According to DFT-PBE, Cs3BrI2 (space group I4/mmm) (-0.75% biaxial strain in the (001) plane) has an average high-frequency dielectric constant of 2.790.

At the DFT-PBE level, fluorite calcium fluoride (+2.4% equibiaxial strain in (001)) shows an average high-frequency dielectric constant of 2.276. In the lab, unstrained CaF2 (fluorite, Fm-3m) shows an electronic permittivity of 2.06 (at optical frequencies).

According to DFT-PBEsol, wurtzite aluminum antimonide (space group P6₃mc) (remark: doubtful) has an average high-frequency dielectric constant of 11.61. In the lab, AlSb (F-43m) shows an electronic permittivity of 10.24.

At the DFT-PBEsol level, zirconium(IV) sulfide (space group P4₂/nmc) (remark: doubtful) shows an average high-frequency dielectric constant of 15.35. Experiment gives ZrS2 (CdI2 type, P-3m1) an electronic permittivity of 9.23 (in the basal plane, 298 K, infrared reflectance).

According to DFT-PBEsol, CsCuO₂ (space group Cmcm) (-1.5% equibiaxial strain in (001)) (remark: doubtful) has an average high-frequency dielectric constant of 4.159 and an orientationally averaged refractive index in the long-wavelength limit of 2.039.

According to DFT-PBE, rock salt cesium chloride (space group Fm3̄m) has an average high-frequency dielectric constant of 2.366, an orientationally averaged refractive index in the long-wavelength limit of 1.538 and a signed birefringence (n_ε − n_ω) of 0.000. Experimentally, it has a refractive index of 1.534 (B1, at 589 nm, high-temperature form). Experimentally, CsCl (Pm-3m) has an electronic permittivity of 2.62 (square of refractive index).

At the r2SCAN+D4 level, WZ indium(III) phosphide (-1% uniaxial deformation along [0001]) (remark: doubtful) shows an average high-frequency dielectric constant of 9.224. Experiment gives unstrained InP (F-43m) an electronic permittivity of 9.61.

According to DFT-PBEsol, HfZrO4 (space group P-4m2) has an average high-frequency dielectric constant of 5.268.